Simulation summary

crystal, symmetry, system, observed, functional, remark, result
t-tellurium, -, biaxially strained by -0.75% in the (0001) plane, "unstrained Te (A8, P3121): a = 4.45, c = 5.88 Å; unstrained Te (hexagonal-rhombohedral, metallic, P3121): density = 6.24 g/cm³", PBE+D3(BJ), -, lattice parameter a 4.283 angstrom; c-axis lattice parameter 6.002 angstrom; volumetric mass density 6.668 g/cm^3; mean nearest-neighbor separation 2.919 angstrom; minimum first-shell distance around Te 2.919 angstrom; maximum first-shell bond length around tellurium 2.919 angstrom
WMoO6, Fm-3m, -, -, r2SCAN, -, V/N 13.7 A^3/atom
delafossite silver gallium oxide, #166, -, -, optB88-vdW, -, single-crystal elastic constant C33 394.5 GPa; single-crystal elastic constant C44 13.97 GPa; Hill-averaged Poisson ratio 0.355
ordered Sn0.75Si0.25O2, #12, -, -, PBE, -, avg. NN distance at the Si site (6 neighbors) 1.848 angstrom
PbSSeZn, #156, -, -, LDA, -, lowest q = 0 optical phonon frequency ν_opt (minus sign if imaginary) 15.40 cm-1
BaCd2Sb2, #164, -, -, RPBE, doubtful, density of states within about 0.2 eV of the Fermi energy 0.036 states/eV per atom
cubic lead zirconate, #221, -, "PbZrO3 (orthorhombic (I), Pbam): bulk modulus = 154 GPa (Birch-Murnaghan fit with K' fixed at 4, high-pressure X-ray diffraction)", PBEsol, -, K_0 170 GPa
ordered ZrS1.5Te0.5, #156, -, -, PBE+D3(BJ), -, formation energy per atom -1.46 eV per atom
ordered In0.5Ga0.5P, #156, -, -, PBE, -, hole effective mass (harmonic mean over directions) 0.172 mₑ
LiNiO6Cl, P312, -, -, PET-OMAD-S (machine-learned potential), -, V/N 9.6 A^3/atom
water, #102, -, -, GLLB-SC, doubtful, hole effective mass (harmonic mean over directions) 2.678 mₑ
ordered Zr0.5Ti0.5S2, #164, -, -, MACE-MPA-0+D3(BJ) (machine-learned potential), -, lowest q = 0 optical phonon frequency ν_opt (minus sign if imaginary) 26.85 cm-1
LiO4V2 spinel, -, initial structure: Imma, -, MACE-MPA-0 (machine-learned potential), -, structural energy difference relative to the P21/m form -55.86 meV/atom
ordered Hf0.25Ti0.75O2, #71, -, -, HSE06, -, calculated lowest direct bandgap 3.722 eV
AsBeK4P, #160, +3.38% [1-100]/[0001] shear strain, -, HSE06@PBE, -, calculated lowest direct bandgap 1.622 eV
HfVO4, Pmc21, -, -, SevenNet-0 (machine-learned potential), -, lowest q = 0 optical phonon frequency ν_opt (minus sign if imaginary) 24.10 cm-1
TaNbP2, Imm2, +0.5% uniaxial strain along [100], -, MACE-MPA-0 (machine-learned potential), -, lowest q = 0 optical phonon frequency ν_opt (minus sign if imaginary) 121.2 cm-1
Cl18Mg3Pb2Si, -, atomically thin sheet, -, PBEsol+D3(BJ), -, valence band maximum below the vacuum level 7.67 eV
rock-salt LaS, Fm-3m, -, volume = 25.08 Å³/atom (diffraction), PBE, -, V/N 25.4 A^3/atom
ordered MoSe0.5Te1.5, #156, +0.8% uniaxial deformation along [0001], -, LDA, -, calculated lowest direct bandgap 0.843 eV
spinel tricobalt tetraselenide, -, -, "Co0.75Se (alloy): formation enthalpy = -54.5 kJ/mol (298.15 K, recalculated from high-temperature measurements)", PBE, -, formation energy per atom -0.29 eV per atom
ordered Mg0.75Zn0.25O, #166, -, -, PBEsol0, -, calculated lowest direct bandgap 5.870 eV
N2TaV, #156, -, -, LDA, doubtful: it includes the strain energy of another functional's geometry, formation energy per atom -1.33 eV per atom
AgBaNaSe4Sn, #5, P = 2 GPa, -, PBE, doubtful, total (electronic + ionic) dielectric constant 13.3
PbSi3C2Ge2, Cm, -, -, GFN1-xTB (tight binding), -, density of states within about 0.2 eV of the Fermi energy 0.190 states/eV per atom
PbHgSeTe, P3m1, -, -, PBE, -, V/N 38.2 A^3/atom
Al2Cu6Nb3Ti, #164, -, -, r2SCAN, -, V/N 14.2 A^3/atom
BiBrSn, #156, -, -, r2SCAN+D3(BJ), -, mean magnitude of the group velocity on the Fermi surface 3.530 10⁵ m/s
SnCuO2, P4mm, -, -, LDA, -, formation energy per atom -0.92 eV per atom
ordered CdBr1.5I0.5, #187, -, -, PET-MAD-S 1.6 (machine-learned potential), without LO-TO splitting, top zone-centre optical mode 186 cm-1
TaTi, #156, P = 6 GPa, -, EAM (force field), -, V/N 16.9 A^3/atom
ordered CdSe0.25Te0.75, #123, -, -, PBEsol, -, V/N 25.7 A^3/atom